Crystal	Space group	Case	expt.	Method	Calculated direct band gap [eV]
AgZnNO4	I-4	-	-	DFT-PBEsol	1.983
Zn5SSe3Te	R3m	-	-	B1WC	1.270
Mg5S3Se2	Cm	-	-	DFT (r2SCAN)	3.557
Na2CaSnSTe3	Cm	under biaxial strain of +3% in the (100) plane	-	hybrid DFT (HSE06)	1.806
Cs4Br3I	Cmmm	on the lattice of Fr4Br3I	-	GAM	3.403
Cs3RbLi2P2	Pm	-	-	hybrid DFT (HSE06)	1.580
Hg2ZnSSe2	Imm2	at the lattice parameters of Cd2ZnSSe2	-	HISS+SOC	0.948
CdGeBr6	R-3	at the lattice parameters of CdSiBr6	-	DFT (r2SCAN)	0.954
hexagonal magnesium boron nitride	-	-	-	DD-r2SCANH	3.528
K2YBiS4	P2/m	+2.25% strain along [100], no Poisson relaxation	-	GW (G0W0@r2SCAN)	3.405
GaBP2	R3m	+3% strain along [1-100], no Poisson relaxation	-	HSE03	1.597
YAgSe2	P-421m	-	-	GW (G0W0@r2SCAN)	1.886
NaIn2GaCl4	P2/m	-	-	hybrid DFT (HSE06)	1.988
gold(III) bromide	P-1	under 1.5 GPa pressure	-	DD-RSH-CAM	1.936
BaGeAs2O8	C2/m	-	-	DFT-PBEsol	3.072
beta-RbCuC2	-	-	-	HISS+SOC	3.622
Cs3SO4H	P-43m	on the lattice of Cs3SO4F	-	MN15-L	2.914
Ag6AsPS8	Pm	-	-	vdW-DF-cx	0.771
beryllium telluride	P42/mnm	-	BeTe (zinc blende, F-43m): smallest direct gap = 4.1 eV (300 K, optical reflection)	hybrid DFT (HSE06)	2.949
Zn3SSe2	P3m1	-	-	M06-2X	5.363
barium triselenide	P4/mbm	-	BaSe3 (P-421m): smallest direct gap = 1.7 eV (powder, optical absorption edge)	DFT-PBEsol	1.018
CdBi2Te2Se2	C2	on the lattice of CdIn2Te2Se2	-	HSE12	1.402
Na3OI	Pm-3m	-	-	WC	2.084
Mg5Zn2O7	I4/mmm	at 2.5 GPa	-	TASK	5.536
AlB2N3	P3m1	under 10 GPa pressure	-	MN12-SX	5.905
c-boron phosphide	-	-	BP (F-43m): smallest direct gap = 4.25 eV (film, photo- and electroreflectance)	hybrid DFT (HSE06)	4.339
silver aluminum sulfide	P3m1	-	AgAlS2 (chalcopyrite, I-42d): band gap = 3.13 eV	SOGGA	1.899
Mg2Cd3SSe4	R3m	-1.5% biaxial strain in the (0001) plane	-	rev-vdW-DF2	0.937
Pb4SnSTe4	R-3m	biaxially strained by +2% in the (10-10) plane, cell otherwise fixed	-	r2SCAN+rVV10	0.705
Ag2GeTe2S	Cmc21	-	-	evGW0@r2SCAN	0.861
gallium oxide	R-3	at the lattice parameters of Al2O3	unstrained Ga2O3 (β, C2/m): smallest direct gap = 4.9 eV (ARPES)	r2SCANh	5.845
Al2B3N5	I-4m2	under 10 GPa pressure	-	hybrid DFT (HSE06)	4.670